| formula | symmetry | case | method | electron affinity [eV] | expt. |
|---|---|---|---|---|---|
| BaMgF4 (barium magnesium fluoride) | Cmc21 | (110)-oriented surface, top layer F, then Mg, from the bulk band edges | HSE06 | 0.29 | - |
| KSrPS4 | Pnma | (210)-oriented surface, top layer K, then S, from the bulk band edges | r²SCAN+rVV10 | 2.26 | - |
| BaIr2Si9 | C2/c | (111) surface, ending in BaSi over 4 Si, from the bulk band edges | r2SCAN | 3.21 | - |
| Ag2PO3F (silver monofluorophosphate) | C2/c | (100)-oriented surface, top layer O (out of OF), then P, O, F (out of OF) and Ag, from the bulk band edges | HSE06 | 5.60 | - |
| C12H8Hg2I4N6 | P-1 | (111)-oriented surface, top layer I (out of C2N2I), then I, Hg, 2 H, H, C2N2 (out of C2N2I) and CN, from the bulk band edges | HSE06 | 5.08 | - |
| Ba2BiAlS5 | Pnma | (010)-oriented surface, top layer Ba, then S, from the bulk band edges | r²SCAN+rVV10 | 1.35 | - |
| Yb4Mg3H14 | P-62m | (20-21)-oriented surface, top layer H (out of 5 H), then H, from the bulk band edges | r2SCAN | 2.04 | - |
| Ag2CdSnSe2S2 | Fmm2 | (112)-oriented surface, top layer Ag2CdSnSe2S2, then Ag2CdSnSe2S2, from the bulk band edges | r²SCAN+rVV10 | 5.47 | - |
| Ga2SnTe | I-42d | (110) surface, ending in Ga2SnTe over Ga2SnTe, from the bulk band edges | r²SCAN+rVV10 | 4.22 | - |
| AuPO4 (gold(III) phosphate) | C2/c | (11-1)-oriented surface, top layer O (out of PO2), then PO (out of PO2) and O, from the bulk band edges | HSE06 | 5.46 | - |
| LaRhS3 | Pnma | (001)-oriented surface, top layer S, then La, from the bulk band edges | r2SCAN | 3.98 | - |
| 2H-barium manganite | P63/mmc | (10-10)-oriented surface, top layer Ba, then O, from the bulk band edges | HSE06 | 1.37 | - |
| antarcticite (CaCl2·6H2O) | - | (0001)-oriented surface, top layer 3 H, then 3 O, from the bulk band edges | r²SCAN+rVV10 | 2.18 | - |
| cation-ordered wurtzite Zn3WN4 | - | (001)-oriented surface, top layer 3 N, then Zn3W, from the bulk band edges | HSE06 | 3.25 | - |
| Cu2CdGeTe2Se2 | C2 | (11-1)-oriented surface, top layer CuTe, then CuSe, from the bulk band edges | r²SCAN+rVV10 | 5.10 | - |
| andalusite-type Al2GeO5 | - | (110)-oriented surface, top layer 2 O, then a half-occupied layer of Al2Ge2O2 and O, from the bulk band edges | HSE06 | 4.71 | - |
| BiMg2O2(PO4) | Cmcm | (221)-oriented surface, top layer O, then O, from the bulk band edges | r2SCAN | 2.96 | - |
| cubic perovskite CsHgF3 | - | (100)-oriented surface, top layer CsF, then HgF2, from the bulk band edges | r2SCAN | 4.01 | - |
| β-molybdic oxide | P21/c | (110)-oriented surface, top layer 2 O, then Mo2O3, from the bulk band edges | HSE06 | 5.69 | MoO3 (Pnma): electron affinity = 6.4 eV |
| BeSnSb2 | I-42d | (101) surface, ending in half a plane of Sb over Be, from the bulk band edges | r²SCAN+rVV10 | 4.13 | - |
| rosiaite-type calcium metaantimonate | - | (0001)-oriented surface, top layer a half-occupied layer of Ca, then 3 O, from the bulk band edges | HSE06 | 1.95 | - |
| CuWO3F2 | P21/m | (10-1) surface, ending in 2 F over W, from the bulk band edges | r2SCAN | 5.89 | - |
| In2Ti2O7 | C2/m | (110)-oriented surface, top layer O, then O and In, from the bulk band edges | r2SCAN | 3.96 | - |
| Ca2(Se2O5)(SeO3) | P-1 | (010)-oriented surface, top layer O, then O, Se and Se, from the bulk band edges | HSE06 | 2.35 | - |
| Ca3Ti2O7 | I4/mmm | (001)-oriented surface, top layer O, then Ca, from the bulk band edges | r2SCAN | 2.51 | - |
| Cu2ZnSiSe2S2 | Fmm2 | (010)-oriented surface, top layer a half-occupied layer of Cu, then Se, from the bulk band edges | r2SCAN | 4.21 | - |
| Ba2PdO3 | Immm | (101)-oriented surface, top layer Ba, then O, from the bulk band edges | HSE06 | 1.11 | - |
| Wadsley–Roth Nb9VO25 | - | (100)-oriented surface, top layer O, then Nb (out of NbO), O (out of NbO2), a half-occupied layer of O, NbO (out of NbO2), O (out of NbO) and O, from the bulk band edges | HSE06 | 3.59 | - |
| Cu2O (dicopper oxide) | Cmcm | (110)-oriented surface, top layer Cu, then O, from the bulk band edges | HSE06 | 4.69 | Cu2O (cuprite, Pn-3m): electron affinity = 3.2 eV |
| Ba3Ti2O7 | I4/mmm | (001) surface, ending in BaO over TiO2, from the bulk band edges | HSE06 | 0.56 | - |
| Nb2RuPdSn2 | I-42d | (001)-oriented surface, top layer a half-occupied layer of RuPd, then Nb2Sn2, from the bulk band edges | r2SCAN | 3.77 | - |
| Sc6WO12 | R-3 | (11-20)-oriented surface, top layer Sc, then O, O, Sc and O, from the bulk band edges | r2SCAN | 1.67 | - |